First-principles data

rock-salt YS [Fm3̄m]; DFT-LDA; volume per atom: 19.7 Å³/atom [experiment: volume = 20.65 Å³/atom (diffraction)]
AuAg₃In₃Ga [Amm2], (010) biaxial strain, ε = -2%; PET-OMat-S (machine-learned potential); volume per atom: 20.2 Å³/atom
ordered Ta₀.₆Nb₀.₄C [R3̄m], (0001) biaxial strain, ε = -1%; GGA-PBE; volume per atom: 11.1 Å³/atom
GeSi3 [P3m1], at 0.5 GPa; GFN1-xTB (tight binding); volume per atom: 22.4 Å³/atom
Ta₂NbMoP₄ [P3m1], (0001) biaxial strain, ε = +3%; GGA-PBEsol; volume per atom: 15.8 Å³/atom
L11 PtCu [R3̄m], (0001) biaxial strain, ε = -1%; MEAM (force field) (remark: doubtful: it relaxed to a cell whose proportions differ from the given one's by over 8%); volume per atom: 13.7 Å³/atom
NbMoN₂ [P3m1]; GGA-PBEsol; volume per atom: 12.3 Å³/atom
ZrGe₂SiO₈ [C2], (001) biaxial strain, ε = -1.5%; SevenNet-l3i5 (machine-learned potential); volume per atom: 18.0 Å³/atom
AgAl [P6̄m2], (0001) biaxial strain, ε = -1.6%; PW91; volume per atom: 16.9 Å³/atom [experiment: unstrained AgAl (R-3m): volume = 17.18 Å³/atom (diffraction)]
CoFe [P3̄m1], (101̄0) biaxial strain, ε = -0.5%; MACE-MPA-0 (machine-learned potential); volume per atom: 11.8 Å³/atom [experiment: unstrained CoFe (Pm-3m): volume = 11.66 Å³/atom (diffraction)]
CdZnSn₂O₆ [R3], (101̄0) biaxial strain, ε = -1.5%; MACE-MPA-0+D3(BJ) (machine-learned potential); volume per atom: 12.2 Å³/atom
211 MAX phase V₂AlC, (0001) biaxial strain, ε = -2%; GGA-PBE; volume per atom: 11.7 Å³/atom